DFT results

CrBaSb2 [I4/mmm, no. 139] | GGA-PBEsol | magnetic moment 0.00 μ_B/atom
Sn2CdMgO6 [R3, no. 146], biaxial ε_∥ = -1%, (0001) plane | GGA-PBE | length of lattice vector a 5.401 Å | c 14.77 Å | ρ_calc 6.278 g cm⁻³ | mean nearest-neighbour distance 2.083 Å | minimum distance from Sn to its nearest neighbors 2.058 Å | d_max from Sn to its first coordination shell 2.145 Å
zinc-blende SiGe [F-43m], +2% uniaxial strain along [111], other dimensions held | GFN1-xTB (tight binding) | electron effective mass m* 0.31 mₑ
ReVS2Te2 [P-6m2, no. 187] | PBE+D3(BJ) | length of lattice vector a 3.257 Å | c 12.24 Å | ρ_calc 8.220 g cm⁻³ | mean nearest-neighbour distance 2.535 Å | minimum distance from Te to its nearest neighbors 2.703 Å | d_max from Te to its first coordination shell 2.703 Å
BaSi2 [P6/mmm, no. 191] | DFT-LDA | volume per atom 23.9 Å³ per atom [experiment: volume 26.87 Å³/atom (diffraction)]
InGaSb2 [Cm], -2.4% biaxial strain in the (100) plane | PET-OMAD-S (machine-learned potential) | strain energy 10.98 meV/atom | mean in-plane stress (negative in compression) -2.383 GPa
WTiO5 [I4mm, no. 107] | GGA-PBE | ρ_calc 4.160 g cm⁻³ | mean nearest-neighbour distance 1.861 Å | length of lattice vector a 5.176 Å | c 9.290 Å | ⟨d_NN⟩ (Ti site, 5-fold coordination) 1.899 Å
ReScSr2O6 [Fm-3m, no. 225], biaxial ε_∥ = +0.75%, (001) plane | GGA-PBEsol | ρ_calc 6.513 g cm⁻³ | mean nearest-neighbour distance 2.125 Å | minimum distance from O to its nearest neighbors 1.927 Å | d_max from O to its first coordination shell 2.072 Å | lattice strain perpendicular to the (001) planes -0.364 %
σ-Ni2P2O7 | HSEsol (remark: not the ground state) | magnetic moment 0.36 μ_B/atom
AlInScYO6 [R3, no. 146], uniaxial ε_[1-100] = +3%, ε_⊥ = 0 | GGA-PBE | electron effective mass m* 0.44 mₑ
rocksalt CsH [Fm-3m, no. 225] | GGA-PBE | shear modulus (VRH average) 7.46 GPa | Young's modulus (Voigt–Reuss–Hill average) 17.66 GPa | stiffness matrix element C11 21.46 GPa | stiffness matrix element C12 3.22 GPa | stiffness matrix element C44 6.52 GPa
C5Si7 [P3m1, no. 156], P = 3 GPa | GGA-PBEsol | volume per atom 11.5 Å³ per atom
rhombohedral graphite (C) [R-3m, no. 166], input structure: variant 1 in space group R-3m | rVV10 | bulk modulus B_0 156 GPa [experiment: C (diamond, Fd-3m): bulk modulus 443 GPa]
Sc2GaYB2N6 [C2, no. 5], P = 2 GPa | PET-MAD-S 1.6 (machine-learned potential) | volume per atom 11.9 Å³ per atom
InN [P-6m2, no. 187], P = 3 GPa | GGA-PBE | volume per atom 13.3 Å³ per atom [experiment: InN (P63mc) at ambient pressure: volume 15.39 Å³/atom (diffraction)]
CuAu-ordered GaInP2 [P-4m2, no. 115], biaxial ε_∥ = +1%, (001) plane | GGA-PBE | calculated E_g^dir 0.714 eV [experiment: unstrained Ga0.5In0.5P (alloy, F-43m): band gap 1.9 eV (298 K, direct, random alloy (disordered Ga/In))]